Calculated properties

Calculations on Au2BePt2 (P63/mmc, No. 194) with r2SCAN meta-GGA yield an E_f of -0.30 eV atom⁻¹.
Calculations on Ti3TaFe2NiIrAs4 (P2) with r2SCAN meta-GGA yield a net spin moment of 0.00 μ_B/atom.
Calculations on Bi2PbTe4 (R-3m, No. 166) (temperature: 600, bands: hse06, carriers: holes, doping: 19) with perturbation theory (r2SCAN) yield an ε∞ used in AMSET of 20.3.
Calculations on the (211) surface of AgCuMgGeTe4 (I-4) with r2SCAN+rVV10 yield a surface energy σ of 0.49 J m⁻².
Calculations on O4SbSc (Cmmm, No. 65) with r2SCAN meta-GGA yield a proportion of the positive part of the thermal expansion coefficient α at 300 K cancelled by phonons with Grüneisen parameter γ < 0, from the r2SCAN functional of 11 % and a direction-averaged CLTE at 300 K (full QHA with r2SCAN) of 4.2 ppm/°C.
Calculations on Au3Na4Pd (Im-3m, No. 229) with r2SCAN meta-GGA yield a volume per atom of 19.8 Å³/atom.
Calculations on Sb2Te3 (P-3m1) with r2SCAN+rVV10 yield a volume per atom of 33.4 Å³/atom. In experiments on Sb2Te3 (R-3m), the volume is 31.24 Å³/atom (diffraction).
Calculations on InPS2Zn2 (Pca21, No. 29) with HSE06 hybrid DFT yield a theoretical VBM–CBM gap of 2.49 eV.
Calculations on Br5Cs3Mn (I4/mcm, No. 140) with r2SCAN+U+rVV10 yield a shear modulus G of 8 GPa and a Young's modulus (Y) of 20 GPa.
With r2SCAN meta-GGA, we obtain for MgGaAlO4 (Imma) an E_f of -2.82 eV atom⁻¹.
Calculations on AsLaNiO6 (P21/m, No. 11) with HSE06 hybrid DFT yield a theoretical smallest valence-to-conduction band separation at the same k-point of 2.55 eV.
Calculations on La2LiO6V (C2, No. 5) (temperature: 300) with r2SCAN meta-GGA yield a lattice thermal conductivity along the most conductive direction at 300 K (BTE, r2SCAN) of 6.05 W/mK, a lattice contribution to the thermal conductivity at 300 K (directional average, single isotope per element, r2SCAN + BTE) of 4.82 W/mK, a τ_4ph⁻¹/τ_tot⁻¹ for heat-carrying modes (r2SCAN-BTE, T = 300 K) of 7.0 %, a phonon mean free path at 50% cumulative lattice thermal conductivity at 300 K (BTE, r2SCAN) of 8.6 nm, a κL along a at 300 K (BTE, r2SCAN) of 2.47 W/mK and a r2SCAN lattice thermal conductivity κL in the b direction at 300 K from the phonon Boltzmann equation of 5.92 W/mK.
With r2SCAN meta-GGA, we obtain for the (11-28) face of NiPSm (P63/mmc, No. 194) (no spin) a surface energy σ of 1.45 J m⁻².
Calculations on CrLiO4Pd (Imma, No. 74) (gap: own, wavelength: 589, thickness: 200) with r2SCAN+U with independent particles and r2SCAN+U's gap, at long wavelengths yield a long-wavelength refractive index (IPA) of 2.69 and a long-wavelength birefringence in the independent-particle approximation of 0.203.
Calculations on GeMg2S3 (P-3m1, No. 164) with r2SCAN meta-GGA yield a bulk modulus B0 of 76 GPa.
Calculations on O8Ti3Zr (P2, No. 3) with r2SCANh yield a volume per atom of 10.7 Å³/atom.
Calculations on As2GaGe2LiSi5 (P3m1, No. 156) with r2SCAN+rVV10 yield a bulk modulus B0 of 61 GPa.
Calculations on Be3Cu2Te4 (Pm, No. 6) with r2SCAN+rVV10 yield a net spin moment of 0.00 μ_B/atom.
With AMSET without the carriers' screening of phonons (r2SCAN's bands fitted to HSE06's, with spin-orbit coupling), we obtain for Ag2ScInTe4 (I-42m) (temperature: 300, bands: hse06, carriers: holes, doping: 19) an AMSET-predicted Seebeck coefficient α at nh = 10¹⁹ cm⁻³ and T = 300 K of 399 μV/K, an AMSET-calculated p-type power factor maximized over carrier concentration at 300 K of 10.6 μW/(cm K²), a (S²σ)_max for hole doping along the highest-PF axis (AMSET, T = 300 K) of 14.5 μW/(cm K²), a ratio of the maximum p-type power factor along the best axis to the worst-axis power factor at the same carrier concentration (AMSET, 300 K) of 5.2 and a dimensionless figure of merit at 300 K, optimized over hole concentration, for an assumed phonon thermal conductivity of 0.26.
With HSE06 hybrid DFT, we obtain for O4SiZn2-III an E_f of -2.17 eV atom⁻¹. As measured, O4SiZn2 (R-3) has a formation enthalpy of -1636.7 kJ/mol, or -2.4233 eV/atom (298 K).
Calculations on the (121) face of AgO4PtRh (Imma, No. 74) with r2SCAN meta-GGA (remark: may be polar) yield a surface energy σ of 1.42 J m⁻².
With r2SCAN meta-GGA, we obtain for La2O7Sc3 (C2/m, No. 12) an E_f of -3.67 eV atom⁻¹.
With r2SCAN meta-GGA, we obtain for MgMnS2 (P-4m2, No. 115) a shear modulus G of 20 GPa and a Young's modulus (Y) of 54 GPa.
With HSE06 hybrid DFT, we obtain for MgO2 (Pnnm, No. 58) a theoretical smallest valence-to-conduction band separation at the same k-point of 5.77 eV. Experiment gives MgO2 (Pa-3) an optical gap of 4.41 eV (nanostructure, UV-Vis absorption).
With strained cells' stresses (r2SCAN+rVV10), we obtain for HgZnSeS (R3m) an AMSET input longitudinal modulus of 91 GPa.
With HSE06 hybrid DFT, we obtain for Cd4SSe3 (P63mc, No. 186) a theoretical VBM–CBM gap of 1.68 eV.
With r2SCAN+U, we obtain for Fe8O9 (P-1, No. 2) an E_f of -1.48 eV atom⁻¹.
With r2SCAN meta-GGA, we obtain for CdLi3 (Pm-3m, No. 221) a volume per atom of 18.5 Å³/atom.
With vdW-DF-cx, we obtain for As2MgTe4 (R-3m, No. 166) a density of 5.85 g/cm3 and a formation energy ΔEcp relative to the most competing phases of 36 meV/atom.
Calculations on the (001) face of InSe4Zr2 (P2/m, No. 10) with r2SCAN+rVV10 yield an electron work function of 3.90 eV.
Calculations on In3S4 (Fd-3m, No. 227) with r2SCAN meta-GGA yield a net spin moment of 0.00 μ_B/atom.
Calculations on the (110) face of AlC8Si7 (F-43m, No. 216) with r2SCAN meta-GGA yield a surface energy σ of 2.91 J m⁻².